Q: What does PBEsol give for PdNiIn3 (space group P3m1) (+1.5% uniaxial strain along [11-20])?
A: The cell volume per atom is 18.6 Å3/atom.

Task: estimate the PBEsol result for CuY2KS4 (space group Cmcm, no. 63) (-1% isotropic strain within the (001) plane).
Answer: cell volume per atom 21.6 Å3/atom
Measurements on unstrained CuY2KS4 (Cmcm) find a volume of 22.50 Å³/atom (diffraction).

Task: estimate the rev-vdW-DF2 result for MoWSe2Te2 (space group P-6m2, no. 187) (+1.2% isotropic strain within the (0001) plane).
Answer: cell volume per atom 23.3 Å3/atom

Q: What does PBE+U give for V5TiBa6O18 (space group P1, no. 1)?
A: The cell volume per atom is 13.4 Å3/atom.

Task: estimate the r2SCAN result for 1T-rhodium ditelluride (space group P-3m1, no. 164).
Answer: cell volume per atom 24.7 Å3/atom
As measured, RhTe2 (Pa-3) has a volume of 22.27 Å³/atom (diffraction).

Q: What does SevenNet-0+D3(BJ) (machine-learned potential) give for B2NP (space group Cm, no. 8)?
A: The cell volume per atom is 9.2 Å3/atom.

Q: What does PBEsol give for MgBa2Cl4I2 (space group I4/mmm, no. 139) (external pressure of 0.5 GPa)?
A: The cell volume per atom is 35.4 Å3/atom.

Task: estimate the PET-MAD-S 1.6 (machine-learned potential) result for KCsNO8I (space group I-4m2, no. 119) (ε_[110] = +1.2%, uniaxial).
Answer: cell volume per atom 18.5 Å3/atom

Task: estimate the r2SCAN+rVV10 result for sodium octafluoroprotactinate(V) (space group I4/mmm, no. 139) (ε_[001] = +2.4%, uniaxial).
Answer: cell volume per atom 13.2 Å3/atom
Experimentally, unstrained Na3PaF8 (I4/mmm) has a volume of 13.79 Å³/atom (diffraction).

Q: What does PBEsol give for Ti8C5 (space group R-3m, no. 166)?
A: The cell volume per atom is 12.1 Å3/atom.

Task: estimate the MEAM (force field) result for 6H-silicon carbide (space group P63mc, no. 186).
Answer: cell volume per atom 10.4 Å3/atom
When it is measured, the volume is 10.36 Å³/atom (6-layer polytype, diffraction).

Task: estimate the MACE-MPA-0 (machine-learned potential) result for PtRu3 (space group R-3m) (-4.5% uniaxial strain along [1-100]).
Answer: cell volume per atom 14.1 Å3/atom

Q: What does MACE-MPA-0+D3(BJ) (machine-learned potential) give for tetragonal LaOBiS2?
A: The cell volume per atom is 22.3 Å3/atom.

Task: estimate the PBEsol result for AlIn3P4 (space group Pmm2, no. 25).
Answer: cell volume per atom 24.0 Å3/atom

Q: What does PBE give for Hf2TaSiO8 (space group P-4m2) (at 1.5 GPa)?
A: The cell volume per atom is 10.7 Å3/atom.

Task: estimate the PBE result for AlBAs2 (space group P3m1, no. 156).
Answer: cell volume per atom 18.6 Å3/atom

Task: estimate the PBE result for Ge3Sn3N8 (space group Pm, no. 6) (ε_[001] = +2%, uniaxial).
Answer: cell volume per atom 15.0 Å3/atom

Q: What does PBEsol give for InCuTb (space group P-62m, no. 189)?
A: The cell volume per atom is 20.4 Å3/atom.

Q: What does PBEsol give for CoPdNi2Si2Ge2 (space group Pm)?
A: The cell volume per atom is 13.1 Å3/atom.

Task: estimate the SevenNet-l3i5 (machine-learned potential) result for SiSn (space group P3m1, no. 156) (-0.5% isotropic strain within the (0001) plane).
Answer: cell volume per atom 27.9 Å3/atom

Task: estimate the PBEsol result for silicon dioxide (space group P1, no. 1).
Answer: cell volume per atom 17.4 Å3/atom
As measured, it has a volume of 14.74 Å³/atom (diffraction).

Task: estimate the MACE-MPA-0 (machine-learned potential) result for TaSiC2 (space group R3m, no. 160).
Answer: cell volume per atom 12.4 Å3/atom

Task: estimate the WC result for Ni2AsBr (space group P-4m2, no. 115).
Answer: cell volume per atom 17.8 Å3/atom

Task: estimate the PBE+D3(BJ) result for W2S3Se (space group Cm, no. 8).
Answer: cell volume per atom 18.0 Å3/atom

Task: estimate the PET-MAD-S 1.6+D3(BJ) (machine-learned potential) result for Bi3SbTe6 (space group R3m, no. 160) (-1.5% isotropic strain within the (0001) plane).
Answer: cell volume per atom 33.9 Å3/atom

Task: estimate the PBE result for CuCaOSe (space group Pmmm, no. 47).
Answer: cell volume per atom 19.0 Å3/atom

Q: What does r2SCAN give for B1 lead(II) selenide?
A: The cell volume per atom is 29.4 Å3/atom.
When it is measured, the volume is 28.45 Å³/atom (120 K, diffraction).

Q: What does r2SCAN give for CaBiO3 (space group P21/c)?
A: The cell volume per atom is 14.5 Å3/atom.

Task: estimate the LDA result for rubidium antimonide (space group Fm-3m, no. 225) (external pressure of 2 GPa).
Answer: cell volume per atom 34.9 Å3/atom

Q: What does PET-MAD-S 1.6 (machine-learned potential) give for double perovskite AgKCs2F6?
A: The cell volume per atom is 19.7 Å3/atom.
Experimentally, it has a volume of 19.31 Å³/atom (diffraction).

Task: estimate the PET-OMat-S (machine-learned potential) result for Ga2AlSb3 (space group Imm2) (-2% uniaxial strain along [100]).
Answer: cell volume per atom 29.8 Å3/atom

Q: What does PBE give for GeSc2Se4 (space group I-4m2)?
A: The cell volume per atom is 23.7 Å3/atom.